DFT results

| Crystal | Symmetry | System | Method | Remark | Result | measured |
|---|---|---|---|---|---|---|
| MgCd3Pb2O8 | R-3m | - | DFT (PBEsol) | - | elastic constant C44 28.43 GPa; Poisson's ratio (Hill average) 0.384; longitudinal speed of sound in a polycrystal 4.697 km/s; transverse speed of sound in a polycrystal 2.042 km/s; elastic Debye temperature 285.5 K | - |
| Heusler NbCo2Al | Fm-3m, No. 225 | [001], [110] shear strain component = +3% | PET-OMat-S (machine-learned potential) | without LO-TO splitting | highest zone-center phonon 319 cm-1 | - |
| BaAl4Ge2Si | P4/mmm, No. 123 | - | r2SCAN meta-GGA | - | resistivity at 300 K 26 μΩ cm | - |
| Cd2Mg2STe3 | P3m1 | - | SCAN | - | formation energy -0.8 eV/atom | - |
| Sr3VBiO8 | R3m, No. 160 | - | r2SCAN meta-GGA | - | calculated band gap 2.2 eV | - |
| Mg2PbSiSb4 | I-4, No. 82 | +1.6% biaxial strain parallel to (001), zero out-of-plane strain | DFT (PBEsol) | - | lowest optical phonon at the zone centre (negative if imaginary) 37.96 cm⁻¹ | - |
| PtPdAgAl | P4mm, No. 99 | - | DFT-LDA | - | formation energy -0.6 eV/atom | - |
| CaSe3 | Cmcm, No. 63 | - | r2SCAN meta-GGA | - | volume 27 Å³/atom | - |
| ScZrCo4 | F-43m, No. 216 | - | DFT (PBEsol) | - | formation energy -0.4 eV/atom | - |
| Sn4O | Pm-3m, No. 221 | - | MACE-MPA-0 (machine-learned potential) | - | bulk modulus 67 GPa | - |
| AgLu2AsSe2 | I-4m2, No. 119 | - | DFT (PBEsol) | - | formation energy -0.9 eV/atom | - |
| Ga2AlBSb4 | P3m1, No. 156 | -1% isotropic strain within the (0001) plane | r2SCAN meta-GGA | - | calculated band gap 0.0 eV | - |
| Pb4SSe2Te | R3m, No. 160 | under 6 GPa | PBE0 | without LO-TO splitting | highest zone-center phonon 225 cm-1 | - |
| Sc2SiS | R-3m, No. 166 | - | DFT (PBEsol) | - | density of states within about 0.2 eV of the Fermi level 0.363 states/eV per atom; mean Fermi velocity 3.951 10⁵ m/s; shear modulus (Hill average) 37.67 GPa; Young's modulus (Hill average) 99.22 GPa; elastic constant C11 121.1 GPa; elastic constant C12 70.87 GPa | - |
| BaLa3Pd | Pm-3m | - | DFT (PBEsol) | - | formation energy -0.1 eV/atom | - |
| Ti2GeC | R3m | - | HISS | - | density of states within about 0.2 eV of the Fermi level 0.298 states/eV per atom; mean Fermi velocity 6.738 10⁵ m/s | - |
| MnRuAl | P4/nmm, No. 129 | - | rMS-RPBEl | - | formation energy -0.2 eV/atom | - |
| NaZnSb (sodium zinc antimonide) | P6_3/mmc, No. 194 | - | PET-MAD-S 1.6 (machine-learned potential) | - | volume 26 Å³/atom | NaZnSb (P4/nmm): volume 24.61 Å³/atom (diffraction) |
| NbAgCo4 | F-43m, No. 216 | - | r2SCAN+SOC | doubtful | magnetic moment 0.9 μB/atom | - |
| BaAg2SiSe4 | I222 | - | DFT-LDA | - | volume 24 Å³/atom | - |
| TiW2CN2 | P3m1, No. 156 | - | DFT (PBEsol) | - | elastic constant C33 790.8 GPa; elastic constant C44 210.3 GPa; Poisson's ratio (Hill average) 0.230; longitudinal speed of sound in a polycrystal 7.212 km/s; transverse speed of sound in a polycrystal 4.269 km/s; elastic Debye temperature 653.3 K | - |
| PdInAgCu | P4mm, No. 99 | using the PdAuAgCu cell parameters | HSE06 hybrid DFT | - | calculated band gap 0.0 eV | - |
| ordered ZnSe0.625Te0.375 | P3m1, No. 156 | - | DFT (PBEsol) | - | calculated smallest direct gap 0.428 eV | - |
| Al4N2PAs | R3m, No. 160 | - | r2SCAN+SOC | - | formation energy -0.7 eV/atom | - |